With vdW-DF-C09, we obtain for AuSr2LiO4 in P4/mmm, #123 a bulk modulus B of 99 GPa.
Calculations on h-boron nitride with rev-vdW-DF2 (remark: doubtful) yield a directionally averaged hole effective mass (harmonic mean) of 0.964 m₀.
With CAM-B3LYP, we obtain for Sn2GeSSe5 in P3m1 a calculated band-gap energy of 3.13 eV.
With r²SCAN, we obtain for Ru2LaGe in Cmcm, #63 a density of states N(E) averaged over approximately EF ± 0.2 eV of 0.611 states/eV per atom.
With revPBE0, we obtain for LaScOS2 in P4/nmm a calculated smallest direct gap of 1.861 eV and an optical transition energy (median) of 7.519 eV.
With GGA-PBEsol, we obtain for Sc2CoGa2 in Amm2 a formation enthalpy of -0.55 eV per atom.
Calculations on Be4NaP3 in R-3m, #166 with r²SCAN yield a calculated band-gap energy of 1.06 eV.
Calculations on Cd8S6TeSe in Pm, #6 with PBEsol+D3 (remark: doubtful: the gap is so narrow that the bands may be crossed or inverted) yield a calculated smallest direct gap of 0.085 eV.
With MACE-MPA-0 (machine-learned potential), we obtain for Hf3Sr4O10 in I4/mmm, #139 ((110) plane strained biaxially by -0.5%) a volume of 14.6 Å³/atom.
Calculations on AlAgGeS4 in I-4, #82 with PET-OMAD-S+D3(BJ) (machine-learned potential) yield a volume of 20.7 Å³/atom.
With r²SCAN, we obtain for UCoBa2O6 in Fm-3m, #225 a largest local spin magnetic moment μ_spin of 2.644 μB.
With HSE, we obtain for ullmannite-type BiIrS a volume of 19.3 Å³/atom.
Calculations on Pb3Sn3S2Te4 in P4mm with LDA yield a volume of 29.6 Å³/atom.
Calculations on AlCrY2O6 in P4/mmm, #123 with r²SCAN (remark: not the ground state) yield a directionally averaged hole effective mass (harmonic mean) of 1.566 m₀, a G_VRH of 130.6 GPa, a polycrystalline Young's modulus (Hill) of 326.1 GPa, a c11 of 387.7 GPa, a c12 of 158.4 GPa and a c13 of 103.8 GPa.
Calculations on Mn5Ru in Amm2 with GGA-PBEsol yield a formation enthalpy of -0.01 eV per atom.
With HISS, we obtain for CaPt2GeSi in P4/nmm a density of states N(E) averaged over approximately EF ± 0.2 eV of 0.319 states/eV per atom.
With rev-vdW-DF2, we obtain for HfSbTe4 in C2/m, #12 a formation enthalpy of -0.41 eV per atom.
With rev-vdW-DF2, we obtain for V2Se3SH2 in Cm, #8 a volume of 14.6 Å³/atom.
Calculations on GaZnSr2 in R3m, #160 with PET-OMat-S (machine-learned potential) yield a c44 of 5.55 GPa, a ν_VRH of 0.281, a polycrystalline longitudinal sound velocity of 2.998 km s⁻¹, a transverse sound velocity vt of the polycrystalline aggregate of 1.656 km s⁻¹ and a Debye characteristic temperature from elastic data of 168.3 K.
Calculations on Mg2CdSe2Te in Cmc21 with r²SCAN yield a volume of 29.2 Å³/atom.
With rVV10, we obtain for Ru2MnAs in P4/mmm, #123 (120° spiral magnetic order) (remark: doubtful) a ΔE vs. the calculation with initially parallel spins of 71.66 meV per Mn atom.
With PBEsol+DMFT, we obtain for PtCo2V in P4/mmm, #123 a maximum dynamically screened moment of a d shell in the paramagnetic state of 0.340 μB, a max. instantaneous d moment of 1.896 μB and a quasiparticle mass enhancement of 1.619.
With GGA-PBEsol, we obtain for Lu2CaO4 in Fd-3m, #227 a G_VRH of 49.93 GPa, a polycrystalline Young's modulus (Hill) of 132.6 GPa, a c11 of 173.2 GPa, a c12 of 106.5 GPa and a c44 of 65.43 GPa.
Calculations on Al2GeS in I-42d, #122 (under 4 GPa) with r²SCAN yield a bulk modulus B of 86 GPa.
Calculations on RuCa2SbO6 in C2/m, #12 with r²SCAN yield a volume of 12.0 Å³/atom.
With MVS, we obtain for phosphorus(III) fluoride in P63, #173 (under 3 GPa) a calculated smallest direct gap of 6.727 eV.
Calculations on AgPt4La in F-43m, #216 with r²SCAN yield a bulk modulus B of 170 GPa.
Calculations on cotunnite (plumbous chloride) with GW (G0W0@HSE06) yield a calculated band-gap energy of 5.68 eV. As measured, it has a band gap of 4.86 eV (probably a direct gap, at an unstated temperature, from optical spectra, on microcrystals embedded in NaCl).
With HSE, we obtain for InAlPt6 in P4/mmm, #123 (ordered P4/mmm structure with 67% unlike-atom pairs) (remark: doubtful: it includes the strain energy of another functional's geometry) a ΔE relative to the Fm-3m configuration of -12.43 meV/atom.
Calculations on GaPd2Fe in P4/mmm, #123 with MS-PBEl yield a net spin moment of 0.81 μB per atom.
Calculations on V3BC3 in Imm2, #44 with BEEF-vdW yield a volume of 8.0 Å³/atom.
Calculations on C14H8N2 in P21, #4 with TASK (remark: doubtful: this method may have relaxed the cell to another structure than the given one) yield a directionally averaged hole effective mass (harmonic mean) of 3.032 m₀.